DFT results

Lu5Ni19B6 in P6/mmm | PBE | lattice parameter a 4.912 Å | c-axis length 16.96 Å [expt.: a = 4.943 Å (298 K)]
thortveitite-type In2O7Si2 | PBEsol | atomic volume 12.1 Å^3/atom [expt.: volume = 11.89 Å³/atom (300 K, diffraction)]
KNbO3 in P4mm, +1.5% biaxial strain in the (001) plane | LDA | atomic volume 12.7 Å^3/atom [expt.: unstrained KNbO3 (P4mm): volume = 12.98 Å³/atom (diffraction)]
rhombohedral Cl4PbSn in #166 | PBE (remark: without LO-TO splitting) | top zone-centre optical mode 170 cm-1
monoclinic Co2IrRu in #12, -0.8% [010] uniaxial strain | PBE | longest center-to-vertex distance in the Co coordination polyhedron 2.673 Å | average strain perpendicular to the loading direction 0.195 %
orthorhombic Co2Fe2NiPt in #38, (010)-plane biaxial strain: +2.4% | revPBE | density of states N(E) averaged over approximately EF ± 0.2 eV 0.875 states/eV per atom | electron spin polarization in an energy window around EF -60.73 % | maximum atom-resolved spin moment 2.845 Bohr magnetons
rhombohedral ordered Ga0.25Al0.75P0.75As0.25 in #160 | LDA | orientationally averaged effective hole mass (harmonic average) 0.289 m_e
trigonal MoNbP4Ta2 in #156 | rSCAN | density of states N(E) averaged over approximately EF ± 0.2 eV 0.300 states/eV per atom
tetragonal NbO6Sr2Ti in #123, at 16 gigapascals | PBEsol | lattice parameter a 3.865 Å | c-axis length 7.723 Å | D_calc 5.932 g/cm^3 | average nearest-neighbour interatomic distance 2.069 Å | shortest O–neighbor distance in the first coordination shell 1.908 Å | longest center-to-vertex distance in the O coordination polyhedron 1.954 Å
trigonal ordered In0.75Ga0.25Te0.25Se0.75 in #156 | PBE+D3(BJ) | atomic volume 29.5 Å^3/atom
GaTe, freestanding sheet, +2.4% equibiaxial in-plane strain | r²SCAN | ionization energy 5.46 eV
rhombohedral ordered Cd0.5Hg0.5S0.5Se0.5 in #160, +0.8% [0001] uniaxial strain | HSEsol | computed minimum direct band gap 0.652 eV
TiSnS4 in Pc | PBEsol | shortest Ti–neighbor distance in the first coordination shell 2.382 Å | longest center-to-vertex distance in the Ti coordination polyhedron 2.665 Å
monoclinic Ge3Ni3PtSi in #6, -1.6% [001] uniaxial strain | PBE | atomic volume 14.1 Å^3/atom
CsCl-type RuZr, (001)-plane biaxial strain: -2.4% | PET-OMAD-S (machine-learned potential) | atomic volume 16.3 Å^3/atom [expt.: unstrained RuZr (Pm-3m): volume = 17.21 Å³/atom (diffraction)]
Ba3In2O5F2 in I4/mmm | PBE0 | computed minimum direct band gap 5.141 eV